Computed values

1. antifluorite K2O (space group Fm-3m): PBE a 6.479 angstrom [measured: a = 6.453 Å (fluorite or antifluorite)]
2. zinc-blende InP: LDA a 5.826 angstrom [measured: a = 5.86 Å (single crystal, 300 K)]
3. Al2SiO4(OH)2 (space group Pnma): revPBE+D3 a 9.000 angstrom, lattice parameter b 8.547 angstrom, c lattice constant 4.672 angstrom
4. fcc Ca (space group Fm-3m): MS2 a 5.529 angstrom [measured: a = 5.58 Å]
5. K2ReH9 (space group P-62m): r2SCAN a 9.528 angstrom, c lattice constant 5.521 angstrom [measured: a = 9.607, c = 5.508 Å (hexagonal)]
6. TbFeO3 (space group Pnma): B3LYP a 5.648 angstrom, lattice parameter b 7.699 angstrom, c lattice constant 5.341 angstrom [measured: a = 5.33, b = 5.6, c = 7.65 Å (orthorhombic perovskite, single crystal, 300 K, Pbnm setting, x-ray diffraction, on the paper's own axes)]
7. monoclinic CrCl3: BLYP (remark: it relaxed far from the starting structure) a 6.193 angstrom, lattice parameter b 10.727 angstrom, c lattice constant 10.755 angstrom, angle between the a and c axes 100.60 ° [measured: a = 5.958, b = 10.333, c = 6.11 Å (powder X-ray diffraction with Si standard, on the paper's own axes)]
8. Th2S3 (space group Pnma): r2SCAN a 10.877 angstrom, lattice parameter b 3.932 angstrom, c lattice constant 10.982 angstrom [measured: a = 10.99, b = 3.96, c = 10.85 Å (diffraction, on the paper's own axes)]
9. GdRh (space group Pm-3m): rVV10 a 3.483 angstrom [measured: a = 3.435 Å (CsCl type, 298 K)]
10. B2 YMg (space group Pm-3m): vdW-DF2 a 3.822 angstrom [measured: a = 3.79 Å (CsCl type, 298 K)]
11. diaspore (AlO(OH)) (space group Pnma): SCAN a 9.390 angstrom, lattice parameter b 2.836 angstrom, c lattice constant 4.383 angstrom [measured: a = 9.425 Å (Pbnm b is Pnma a, on the paper's own axes)]
12. Cs (space group Fm-3m): rev-vdW-DF2 a 7.549 angstrom